Benchmark for La3Ni4Si4 (Immm)

Band gap. Calculations give 0.00 eV with DFT-PBEsol, 0.00 eV with DFT-PBE, 0.00 eV with DFT (r2SCAN) and 0.00 eV with DFT (LDA). In the lab it is 0 eV (a metal, no gap).

Superconducting temperature. Calculations give 2.5 K with DFT (r2SCAN), 2.9 K with r²SCAN, by Allen and Dynes formula and 2.8 K with r²SCAN, by McMillan's formula. Experiment gives 1 K.